First-principles data

We ran PBEsol on BaSrMg4Au2Ag2 (Amm2) and found that its polycrystalline P-wave velocity is 3.317 km/s, its transverse sound velocity v_t of the polycrystalline aggregate is 1.612 km/s and its Debye temperature derived from elastic moduli is 186.0 K.
We ran DD-RSH-CAM on Hf2SrBaO6 (R3) (strained +1.5% in shear between [0001] and [11-20]) and found that its calculated smallest direct gap is 7.604 eV.
When AlGe2Sb (I-42d) ((001)-plane biaxial strain: +0.8%) is calculated with PBEsol, the min. optical phonon freq. at Γ (imag. as negative) is 57.58 1/cm.
We ran PBEsol on Ca4S3Se (Pm-3m) and found that its calculated smallest direct gap is 2.079 eV.
When SnZrHfS6 (Cm) ((001)-plane biaxial strain: +1%) is calculated with evGW0@PBEsol, the calculated smallest direct gap is 2.134 eV.
We ran r2SCAN on InHgI (F-43m) and found that its orientationally averaged effective hole mass (harmonic average) is 0.269 m₀.
When PdFe4V (F-43m) is calculated with r2SCAN (remark: doubtful), the min. optical phonon freq. at Γ (imag. as negative) is 101.7 1/cm.
We ran Stillinger-Weber (force field) on Hg2Cd2SeTe3 (P3m1) and found that its single-crystal elastic constant C44 is 16.46 GPa, its Poisson's ratio (Voigt–Reuss–Hill average) is 0.320, its polycrystalline P-wave velocity is 3.140 km/s, its transverse sound velocity v_t of the polycrystalline aggregate is 1.616 km/s and its Debye temperature derived from elastic moduli is 169.1 K.
We ran MEAM (force field) on L10 PtV (-2% uniaxial strain parallel to [001]) and found that its min. optical phonon freq. at Γ (imag. as negative) is 314.3 1/cm.
We ran HSE06 on Hg2Cd3Se5 (R3m) and found that its calculated smallest direct gap is 0.561 eV.
When Pb3SnC2Ge2 (Pmm2) is calculated with HSE06, the atomic volume is 23.9 Å³ per atom.
When Zn4AgAu3 (R-3m) (strained +3.38% in shear between [0001] and [11-20]) is calculated with r2SCAN, the DOS near E_F (about ±0.2 eV) is 0.227 states/eV per atom, the strain energy is 0.849 meV/atom and the shearing stress (τ) is 0.581 GPa.
When α-silver gallium oxide is calculated with B3LYP, the calculated energy gap is 2.42 eV. In the lab, it shows a band gap of 2.5 eV (3-layer polytype, powder, diffuse reflectance).
When Zn3Ni2Y (P6/mmm) is calculated with r2SCAN, the atomic volume is 15.0 Å³ per atom.
When WAl5 (R32) (+2.4% uniaxial strain along [1-100]) is calculated with LDA (VWN), the DOS near E_F (about ±0.2 eV) is 0.261 states/eV per atom.
When Hf4Nb4InGa (Cmmm) is calculated with PBEsol, the calculated energy gap is 0.00 eV.
We ran MS1 on Mg2Pd (P-3m1) and found that its atomic volume is 17.4 Å³ per atom.
We ran BEEF-vdW on Al2Ru2Ge (P-3m1) (lattice parameters set to Co2Al2Ge values) and found that its DOS near E_F (about ±0.2 eV) is 0.474 states/eV per atom.
We ran r2SCAN on calcium magnesium oxide (Pmmn) ((001)-plane biaxial strain: +1.6%) and found that its maximum distance from Ca to its first-shell neighbors is 2.393 angstrom and its (001) out-of-plane strain is -0.748 %.
When Pt3Zr2Ca (P4/mmm) is calculated with optB88-vdW, the atomic volume is 20.2 Å³ per atom.
When InGa2PBi2 (I-4m2) is calculated with r2SCAN+D3(BJ), the DOS near E_F (about ±0.2 eV) is 0.074 states/eV per atom.
When BiBa2KO (P4/mmm) is calculated with PBEsol, the shear modulus (VRH average) is 26.38 GPa, the VRH-averaged elastic modulus E is 64.42 GPa, the single-crystal elastic constant C11 is 73.83 GPa, the single-crystal elastic constant C12 is 28.76 GPa, the single-crystal elastic constant C13 is 17.12 GPa and the single-crystal elastic constant C33 is 73.28 GPa.
When Au5SiP (P4/mmm) is calculated with BLYP, the atomic volume is 19.9 Å³ per atom.
We ran r2SCAN on BaNiF6 (R-3m) (-1% uniaxial strain along [1-100]) and found that its min. optical phonon freq. at Γ (imag. as negative) is -47.84 1/cm, its relative permittivity ε_r (electronic contribution, averaged over directions) is 2.896 and its long-wavelength refractive index n_∞ averaged over polarisation directions is 1.702.